With HSE06@PBE, we obtain for a sheet of γ-GaSe (space group R3m) (3 layers) a calculated smallest direct gap of 1.949 eV. In experiments on GaSe (R3m), the band gap is 3.0 eV (film, doped, 2 layers, 77 K, Scanning tunnelling spectroscopy).

Calculations on the (11-20) surface plane of In<sub>2</sub>GaAlP<sub>4</sub> (space group P3m1) (4.0 Å film) with PBEsol yield a calculated smallest direct gap of 2.142 eV.

Calculations on a 2D form of Ga<sub>8</sub>Se<sub>5</sub>S<sub>3</sub> (space group Cm) (2 layers) with HSE06@PBE yield a calculated smallest direct gap of 2.485 eV.

With HSE06@PBE, we obtain for Ga<sub>2</sub>AlP<sub>3</sub> (space group I-4m2) a calculated smallest direct gap of 2.506 eV.

Calculations on a 2D form of In<sub>5</sub>GaSe<sub>6</sub> (space group Cm) (2 layers) with HSE06@PBE yield a calculated smallest direct gap of 1.725 eV.

Calculations on a 2D form of ZrTe<sub>5</sub> (zirconium pentatelluride) (space group Cmcm) (2 layers) with PBEsol (remark: doubtful: the gap is so narrow that the bands may be crossed or inverted) yield a calculated smallest direct gap of 0.084 eV. In the lab, ZrTe5 (Cmcm) shows a band gap of 0.08 eV (monolayer, 2D topological insulator gap, at surface step edge).

Calculations on the (1 1 0) surface plane of rock-salt strontium monotelluride (4.7 Å film) with HSEsol yield a calculated smallest direct gap of 3.008 eV. Experimentally, bulk SrTe (Fm-3m) has a smallest direct gap of 3.6 eV (optical spectroscopy).

With PBE0@PBE, we obtain for the (1 0 0) surface plane of CaSrO<sub>4</sub> (space group I422) (9.7 Å film) a calculated smallest direct gap of 4.780 eV.